| compound | space group | case | method | result | lab value |
|---|---|---|---|---|---|
| Zn3IrZr4 | Pmmm | - | GGA-PBEsol | frequency of the lowest Γ-point optical mode (negative values denote imaginary frequencies) 62.99 cm⁻¹ | - |
| AgGdMg2 | I4/mmm | under 3 GPa | PBEsol+U | calculated energy band gap 0.00 eV | - |
| hafnium trisulfide | P21/m | - | N12 | calculated energy band gap 1.14 eV | band gap = 2.45 eV (monoclinic P2_1/m, single crystal, UV-VIS absorption) |
| Ag2PtMg3 | P4/mmm | - | GGA-PBEsol | calculated energy band gap 0.00 eV | - |